| Compound | Space group | System | Functional | Remark | Result | experimental value |
|---|---|---|---|---|---|---|
| monoclinic WReS₂Se₂ | Cm, #8 | - | MS-B86bl | - | electronic density of states near the Fermi level (within about 0.2 eV) 0.436 states/eV per atom | - |
| orthorhombic ordered CuIn₀.₅Al₀.₅O₂ | Pmma, #51 | neutral Va_Al, 32-atom supercell, referenced to the pure elements | MACE-MPA-0 (machine-learned potential) | - | formation energy E_f 8.29 eV | - |
| RhZnBi4 | P4/mmm | - | HSE06 | - | volume 26.4 Å³ per atom | - |
| LiH₂N | - | Ni_Li in a sheet, doped with 8.33% nickel | HSE12s | doubtful | ionization potential 4.80 eV | - |
| tetragonal NdCoAsO | P4/nmm, #129 | - | PBEsol | - | total magnetic moment per atom 0.87 Bohr magnetons per atom | - |
| hexagonal CrIr | P-6m2, #187 | - | r2SCAN+rVV10 | - | electronic density of states near the Fermi level (within about 0.4 eV) 0.881 states/eV per atom | - |
| Mg2ZrRh | I4/mmm | (100) surface, 8.6 Å film | PBEsol | - | WF 3.72 eV | - |
| tetragonal TiTaNb₂Co₈ | P-4m2, #115 | Pb_Nb, site fraction 1/4 | LDA | - | electronic density of states near the Fermi level (within about 0.4 eV) 1.439 states/eV per atom; spin polarization near the Fermi level -1.58 %; max. atomic spin moment ms 0.065 μB | - |
| Au4Si | - | (110) film, about 8 Å thick | LDA | - | WF 4.89 eV | - |
| monoclinic SrSnS₂(0 1 0) slab | P2₁/m, #11 | thickness t = 10.4 Å | HSE06 | - | calculated direct band gap 1.205 eV | - |
| tetragonal BeZn₃Se₄(1 0 0) slab | I-42m, #121 | thickness t = 5.5 Å | HSEsol | - | calculated direct band gap 1.528 eV | - |
| orthorhombic TaPd₂(0 1 0) slab | Immm, #71 | thickness t = 3.8 Å | rev-vdW-DF2 | doubtful: it includes the strain energy of another functional's geometry | E_surf 2.60 J m-2 | - |
| rhombohedral Ti₉GeTe₁₇ | R3m, #160 | - | HSE06 | - | electronic density of states near the Fermi level (within about 0.4 eV) 0.282 states/eV per atom | - |
| orthorhombic MgCo₆Zn₆ | Immm, #71 | neutral Va_Co (site 1 of 2), 26-atom supercell, referenced to the pure elements | r2SCAN | - | formation energy E_f 1.54 eV | - |
| TaNb6Ru7 | C2/m | (100) surface, 9.2 Å film | r2SCAN | - | E_surf 2.72 J m-2 | - |
| monoclinic La₃Pt₂Ge₄ | C2/m, #12 | Lu_La (site 2 of 2), doped with 16.7% lutetium | r2SCAN | - | electronic density of states near the Fermi level (within about 0.4 eV) 0.456 states/eV per atom | - |
| tetragonal Mg₂Pt₄Pd₂B(1 0 1) slab | I4/mmm, #139 | thickness t = 4.6 Å | r2SCAN+rVV10 | - | electronic density of states near the Fermi level (within about 0.2 eV) 0.661 states/eV per atom | - |
| quaternary Heusler CrFeCoGe | F-43m | - | PBEsol | - | lattice parameter a 5.637 Å; calculated density 8.876 g/cm^3; avg. NN distance rNN 2.441 Å; shortest nearest-neighbor distance 2.441 Å | a = 5.77 Å (295 K, X-ray diffraction) |
| tetragonal Sr₂Rh₃AgSb₄ | P-4m2, #115 | - | PBEsol | - | formation energy -0.63 eV atom⁻¹ | - |
| trigonal LiRhS₂(10-10) slab | P-3m1, #164 | thickness t = 12.4 Å | r2SCAN | - | avg. NN distance rNN 2.392 Å; slab thickness between the outermost nuclei 11.09 Å; shortest nearest-neighbor distance 2.262 Å | - |
| monoclinic In₂AlF₆(0 1 0) slab | C2/m, #12 | thickness t = 7.2 Å | SG4 | doubtful: it includes the strain energy of another functional's geometry | E_surf 0.16 J m-2 | - |
| orthorhombic Pd₂B(1 1 0) slab | Pnnm, #58 | thickness t = 3.5 Å | r2SCAN | - | avg. NN distance rNN 2.079 Å; slab thickness between the outermost nuclei 2.725 Å; shortest nearest-neighbor distance 2.076 Å | - |
| UCuSb | P63/mmc | Zr substituting for U, 1 in 12 | LDA | doubtful: it includes the strain energy of another functional's geometry | substitution energy E_sub -1.02 eV | - |
| rhombohedral In₇P₆As | R3m, #160 | - | GFN1-xTB (tight binding) | - | single-crystal elastic constant C44 19.60 GPa; Poisson's ratio from the Hill-averaged bulk and shear moduli 0.349; calculated Vickers hardness (empirical relation) 3.327 GPa | - |